Simulation summary

fluorite-type strontium difluoride / DFT (PBEsol) / volume 16.0 Å³/atom [experiment: volume 15.54 Å³/atom (diffraction)]
zinc-blende GaSb (F-43m), +2.4% biaxial strain in the (001) plane / PET-OMAD-S (machine-learned potential) / volume 29.2 Å³/atom
zincblende cadmium(II) selenide / DFT (PBE) / volume 29.9 Å³/atom [experiment: CdSe (P63mc): volume 28.05 Å³/atom (diffraction)]
GaIn2P3 (P3m1) / PET-MAD-S 1.6 (machine-learned potential) / volume 23.9 Å³/atom
titanium orthosilicate (F-43m) / rigid-ion Morse (force field) / volume 20.0 Å³/atom
AlBAs2 (P-4m2) / MACE-MPA-0 (machine-learned potential) / volume 18.6 Å³/atom
TiNbCN (R3m) / DFT-LDA / volume 10.0 Å³/atom
HgZn2SSe2 (I-4m2) / PBE+D4 / volume 23.8 Å³/atom
Li3As (P63/mmc), +3% uniaxial strain along [0001] / RPBE / volume 17.5 Å³/atom [experiment: unstrained Li3As (P63/mmc): volume 16.27 Å³/atom (diffraction)]
AgAu2 (I4/mcm) / SevenNet-0 (machine-learned potential) / volume 19.0 Å³/atom
diamond cubic elemental silicon, at 6 GPa / PET-MAD-S 1.6 (machine-learned potential) / volume 19.0 Å³/atom [experiment: Si (Fd-3m) at ambient pressure: volume 20.02 Å³/atom (298 K, diffraction)]
cubic potassium tantalum oxide / DFT (PBE) / volume 13.1 Å³/atom [experiment: volume 12.69 Å³/atom (298 K, diffraction)]
antifluorite disodium selenide, (111)-plane biaxial strain: +0.5% / r2SCAN meta-GGA / volume 26.0 Å³/atom [experiment: unstrained Na2Se (Fm-3m): volume 26.31 Å³/atom (diffraction)]
RhCu (P3m1) / SevenNet-0 (machine-learned potential) / volume 13.4 Å³/atom
cubic boron monoarsenide, at 3 GPa / DFT (PBEsol) / volume 13.4 Å³/atom [experiment: BAs (F-43m) at ambient pressure: volume 13.63 Å³/atom (diffraction)]
caesium silver bismuth chloride double perovskite (Fm-3m), at 1 GPa / SevenNet-l3i5 (machine-learned potential) / volume 31.7 Å³/atom [experiment: Cs2AgBiCl6 (Fm-3m) at ambient pressure: volume 31.43 Å³/atom (293 K, diffraction)]